Simulation summary

r2SCAN+D3(BJ)-ATM predicts that vacancy-ordered double perovskite Cs2SnI6 (biaxial ε∥ = -1%, (110) plane) has a cell volume per atom of 44.0 Å^3/atom. Experiment gives unstrained Cs2SnI6 (Fm-3m) a volume of 43.67 Å³/atom (293 K, diffraction).

SevenNet-l3i5 (machine-learned potential) gives Ga1 Mo3 Sn1 Zr3 (R3) (under an applied pressure of 12 GPa) a cell volume per atom of 17.3 Å^3/atom.

r²SCAN predicts that W2Mo2Ge3Si5 (Amm2) has a cell volume per atom of 14.0 Å^3/atom.

PET-OMAD-S (machine-learned potential) predicts that ZrSi2O6 (C222) (-2% uniaxial strain along [100]) has a cell volume per atom of 17.0 Å^3/atom.

EAM (force field) predicts that L10 FePt (P4/mmm) has a cell volume per atom of 12.8 Å^3/atom. When it is measured, the volume is 13.70 Å³/atom (diffraction).

rev-vdW-DF2 gives Al1 Li1 O2 (P4mm) a cell volume per atom of 12.9 Å^3/atom. Measurements on Al1 Li1 O2 (P41212) find a volume of 10.52 Å³/atom (diffraction).

GGA-PBE gives Pb3Sn2Se2Te3 (I4mm) (at 4 GPa) a cell volume per atom of 29.9 Å^3/atom.

MACE-MPA-0 (machine-learned potential) predicts that Hf1 Ni2 Si2 (I4/mmm) (uniaxially strained by -1% along [001]) has a cell volume per atom of 13.6 Å^3/atom.

GGA-PBE gives Co2 In1 Sc6 (Immm) a cell volume per atom of 20.4 Å^3/atom.

GGA-PBE predicts that L12 LaTl3 has a cell volume per atom of 29.4 Å^3/atom.

MACE-MPA-0 (machine-learned potential) gives Ag4 Ni1 Pd1 Sn2 (P-4m2) (remark: doubtful: it relaxed to a cell whose proportions differ from the given one's by over 8%) a cell volume per atom of 17.9 Å^3/atom.

r²SCAN predicts that ordered Hg0.5Zn0.5S0.75Se0.25 (P3m1) has a cell volume per atom of 23.5 Å^3/atom.

GGA-PBE predicts that 3C-SiC (F-43m) (+1% biaxial strain in the (001) plane) has a cell volume per atom of 10.7 Å^3/atom. Experiment gives unstrained SiC (F-43m) a volume of 10.35 Å³/atom (diffraction).

GGA-PBE predicts that Ba4Mg3Fe2As6 (Cmcm) has a cell volume per atom of 26.4 Å^3/atom.

PBE+U gives Ag1 Co1 Nb1 O4 (P4322) a cell volume per atom of 13.0 Å^3/atom.

GGA-PBE predicts that Au1 Cu1 S4 V2 (P-6m2) has a cell volume per atom of 16.7 Å^3/atom.

PBEsol+D3 gives Mg1 O1 (F-43m) a cell volume per atom of 12.0 Å^3/atom. In the lab, Mg1 O1 (Fm-3m) shows a volume of 9.34 Å³/atom (diffraction).

WC gives N2 Si1 Zn1 (P3m1) (uniaxially strained by +1% along [0001]) a cell volume per atom of 10.5 Å^3/atom.

GGA-PBE predicts that Sr2CuO3 (Immm) (-1.5% uniaxial strain along [010]) has a cell volume per atom of 14.8 Å^3/atom. In the lab, unstrained Sr2CuO3 (Immm) shows a volume of 14.54 Å³/atom (diffraction).

PBE+D3(BJ) gives Ti3MoS7Se (P3m1) (+1.2% uniaxial strain along [11-20]) a cell volume per atom of 18.4 Å^3/atom.

MACE-MPA-0 (machine-learned potential) predicts that Bi2 O2 Te1 (I4/mmm) has a cell volume per atom of 20.6 Å^3/atom.

GGA-PBEsol gives O6 Sn1 W1 Yb1 (P4mm) (under an applied pressure of 6 GPa) a cell volume per atom of 12.9 Å^3/atom.

SevenNet-0 (machine-learned potential) gives rutile MgF2 (P42/mnm) (biaxial ε∥ = +2%, (001) plane) a cell volume per atom of 11.6 Å^3/atom. In experiments on unstrained MgF2 (P42/mnm), the volume is 10.87 Å³/atom (diffraction).

GGA-PBE predicts that ZrHfCN (R3m) has a cell volume per atom of 12.4 Å^3/atom.

GGA-PBEsol gives Mo1 Ta1 W6 (P2/m) (biaxial ε∥ = -2%, (001) plane) a cell volume per atom of 15.5 Å^3/atom.

GGA-PBEsol predicts that zinc-blende GaAs (F-43m) (biaxial ε∥ = +3%, (001) plane) has a cell volume per atom of 23.4 Å^3/atom. Measurements on unstrained GaAs (F-43m) find a volume of 22.59 Å³/atom (diffraction).

vdW-DF-cx gives ordered Ge0.75Si0.25 (P-4m2) a cell volume per atom of 22.1 Å^3/atom.

rev-vdW-DF2 predicts that C1 Ge1 (Imm2) has a cell volume per atom of 14.2 Å^3/atom.

GGA-PBE gives Co1 Fe3 Ni2 (C2/m) (biaxial ε∥ = +3%, (001) plane) a cell volume per atom of 11.6 Å^3/atom.

GGA-PBE predicts that perovskite SrTaNO2 has a cell volume per atom of 13.2 Å^3/atom.

GGA-PBEsol gives BaSb2O6 (P-31m) (-3.6% biaxial strain in the (11-20) plane) a cell volume per atom of 15.1 Å^3/atom. Measurements on unstrained BaSb2O6 (P-31m) find a volume of 15.59 Å³/atom (294 K, diffraction).

GFN1-xTB (tight binding) predicts that hcp Cu (P63/mmc) (-2.4% biaxial strain in the (11-20) plane) has a cell volume per atom of 13.8 Å^3/atom. In experiments on unstrained Cu (Fm-3m), the volume is 11.81 Å³/atom (diffraction).